[DFT (PBEsol)] orthorhombic TaSi (#62), uniaxial strain ∥ [001]: -0.5% (remark: without LO-TO splitting): highest Γ-point phonon frequency = 442 cm^-1
[HSE12s] CsCl-type CoSi, uniaxial strain ∥ [001]: +0.5%: average volume per atom = 10.5 Å3/atom
[DFT (PBEsol)] VMoO5 (P4/n): calculated band gap = 0.00 eV; vs lab value: band gap = 1.6 eV (photoacoustic spectroscopy)
[SevenNet-0 (machine-learned potential)] monoclinic Ge2SO3 (#4): S-wave velocity of the polycrystalline material = 2.313 km/s, Debye temperature from elastic wave velocities = 288.6 K
[PBE0] monoclinic Zn2GeSiSb2As2 (#5): ΔH_mix relative to Zn2GeSiAs4 (I-4) and Zn2GeSiSb4 (I-4) = 32.93 meV per atom
[HSE06 hybrid DFT] SnGe6Si (P3m1) (remark: doubtful: it includes the strain energy of another functional's geometry): enthalpy of formation = 0.06 eV per atom
[DFT-LDA] trigonal Y2O2Se (#164), +3.6% biaxial strain parallel to (0001): calculated band gap = 2.18 eV
[SOGGA] tetragonal Fe2C (#140): mean density of states in a window of roughly ±0.2 eV centred on EF = 0.902 states/eV per atom, spin polarization P close to the Fermi level = -28.55 %, maximum site-projected spin moment = 1.620 μB
[r2SCAN meta-GGA] tetragonal TiNiSi4 (#123), +1.6% biaxial strain parallel to (100): electron-phonon coupling constant λ = 0.249, mean free path of electrons at room temperature = 10.55 nm
[DFT (PBEsol)] zinc-blende HgTe, under an applied pressure of 2 GPa: average volume per atom = 33.1 Å3/atom; vs lab value: HgTe (F-43m) at ambient pressure: volume = 33.50 Å³/atom (diffraction)
[DFT (PBEsol)] orthorhombic Ta2PtPd (#65): average volume per atom = 15.8 Å3/atom
[HSE06 hybrid DFT] monoclinic Ru2RhNi (#10) (remark: doubtful: the average over energy may be far from the value at the Fermi level itself, and can even change the other way): mean density of states in a window of roughly ±0.2 eV centred on EF = 0.868 states/eV per atom
[DD-r2SCANH] Rb2AgInCl6 double perovskite (Fm-3m): calculated smallest valence-to-conduction band gap at the same k-point = 3.933 eV
[HSE06 hybrid DFT] hexagonal AgCuS (#194): average volume per atom = 16.8 Å3/atom; vs lab value: AgCuS (Pmc21): volume = 17.58 Å³/atom (13 K, diffraction)
[DFT (PBEsol)] HT-TiPtGe: enthalpy of formation = -0.85 eV per atom
[WC] BaCa (Cmmm), on the lattice of BaSr: lowest zone-centre optic mode frequency (negative when imaginary) = 67.39 cm^-1